DFT results

rev-vdW-DF2 gives L12 MnPt3 in Pm-3m a volume of 15 Å³/atom. In experiments on MnPt3 (Pm-3m), the volume is 14.83 Å³/atom (diffraction).
GGA-PBEsol predicts that Ga3Te2S in No. 139 (P = 3 GPa) has a density of states within about 0.2 eV of the Fermi level of 0.393 states/eV per atom.
rev-vdW-DF2 predicts that LaCoO2S in Pmm2 has a density of 5.859 g/cm³, a mean distance to the nearest neighbour of 2.081 Å, a lattice constant a of 3.411 Å, a lattice constant b of 3.695 Å, a lattice constant c of 5.889 Å and a mean distance from the La site to its 8 nearest neighbours of 2.627 Å.
SevenNet-0 (machine-learned potential) predicts that Nb3WO8 in C2/m (remark: doubtful: it relaxed to a cell whose proportions differ from the given one's by over 8%) has a lowest optical phonon at the zone centre (negative if imaginary) of -124.8 cm⁻¹.
GGA-PBE gives ScGaTa2O8 in No. 44 an electron effective mass of 0.64 m_e.
HSE gives a sheet of HfPbTe2Se2 (using the HfSnTe2Se2 cell parameters) (remark: doubtful: this k-mesh is coarse for a metal) a work function of 5.8 eV.
DFT-LDA gives Mg5Ge3O8 in Cm (at 1 GPa) (remark: doubtful: the cell isn't fully relaxed) an electron effective mass of 0.43 m_e.
PBE+U predicts that Be3CuO4 in No. 38 has a magnetic moment of 0.1 μB/atom.
MACE-MPA-0 (machine-learned potential) gives K4BiNbCl12 in No. 166 a volume of 34 Å³/atom.
r²SCAN gives GePbCSn in No. 156 (remark: doubtful: it includes the strain energy of another functional's geometry) a formation energy of 0.8 eV/atom.
GGA-PBEsol gives CoZnO2 in No. 156 a formation energy of -1.0 eV/atom.
GGA-PBE gives HfZrN in No. 65 a volume of 16 Å³/atom.
GGA-PBE predicts that VMo2Si6 in No. 69 (biaxially strained by +3% in the (100) plane) has a lattice constant a of 4.479 Å, a lattice constant b of 8.091 Å, a lattice constant c of 13.95 Å, a density of 5.404 g/cm³, a mean distance to the nearest neighbour of 2.604 Å and a shortest distance from V to its first shell of neighbours of 2.605 Å.
DFT-LDA gives rhombohedral LaAlO3 in R-3c (remark: doubtful: it includes the strain energy of another functional's geometry) a formation energy of -3.7 eV/atom. Measurements on it find a formation enthalpy of -1801.6 kJ/mol (perovskite, 298 K).
LAK predicts that HfTi3S8 in No. 115 (remark: doubtful: it includes the strain energy of another functional's geometry) has a formation energy of -1.2 eV/atom.
PBE+D3(BJ) predicts that Ga2TeSe in No. 187 (uniaxial [11-20] strain of +1%) has a volume of 27 Å³/atom.